A sheet of Ga2TeSe was studied in HSE06@PBE (remark: doubtful), where its electron affinity (EA) equals 3.5 eV. Within PBE+D3, the (100) surface of GaInAg2Se4 (I-4) (6.0 Å thick film) is found to have an electron affinity (EA) of 4.7 eV. When Ta2O5 (phase not stated) is measured, the electron affinity is 3.2 eV. The (010) surface of Ta2O5 (tantalum pentoxide) (Pmmn) (13.0 Å thick film) was studied in r²SCAN, where its electron affinity (EA) equals 4.4 eV. Within GGA-PBE, the (10-10) surface of Ge3Si (P6_3mc) (H-passivated thin film, t = 10.4 Å) is found to have an electron affinity (EA) of 3.7 eV. Within GGA-PBE, a two-dimensional (2D) nanosheet of GeBiSbTe4 (R3m) (2 layers thick) (remark: doubtful) is found to have an electron affinity (EA) of 5.1 eV. When the (10-10) surface of GaN (P63mc) is measured, the electron affinity is 4.06 eV ((10-10) face, scanning tunnelling spectroscopy in vacuum). Within HSE06@PBE, the (10-10) surface of wurtzite GaN (P63mc) (5.6 Å film) is found to have an electron affinity (EA) of 3.6 eV. The (11-20) surface of Sn2GeSeTe2 (P3m1) (6.4 Å thick film) was studied in HSE06@PBE, where its electron affinity (EA) equals 4.0 eV. The (11-20) surface of CsAsF6 (cesium hexafluoroarsenate) (R-3) (11.1 Å thick film) was studied in r²SCAN, where its electron affinity (EA) equals 3.2 eV. A sheet of W2MoS4Se2 (Cm) (2 layers) was studied in LDA (remark: doubtful), where its electron affinity (EA) equals 4.2 eV. As measured, GeSe (Pnma) has an electron affinity of 4.27 eV (ionisation energy less the band gap). Within RPBE, a sheet of α-GeSe (Pnma) (2 layers) is found to have an electron affinity (EA) of 3.6 eV. The (010) surface of AlIn2As3 (Imm2) (12.6 Å thick film) was studied in HSE06@PBE, where its electron affinity (EA) equals 3.7 eV. A two-dimensional (2D) nanosheet of Si3As2P was studied in GGA-PBEsol, where its electron affinity (EA) equals 4.0 eV. Measurements on CdS (P63mc) find an electron affinity of 4.5 eV (approximate value). Within HSE06@PBE, the (11-20) surface of wurtzite cadmium sulfide (8.2 Å thick film) is found to have an electron affinity (EA) of 4.0 eV. Within GGA-PBE, the (11-20) surface of AlInO3 (R3c) (5.2 Å thick film) is found to have an electron affinity (EA) of 4.8 eV. The (100) surface of SnGeO4 (Cmmm) (12.9 Å thick film) was studied in GGA-PBE, where its electron affinity (EA) equals 7.2 eV. Within LDA, a two-dimensional (2D) nanosheet of GeSb2Te4 (GST124) (R3m) (1L nanosheet) (remark: doubtful) is found to have an electron affinity (EA) of 4.9 eV.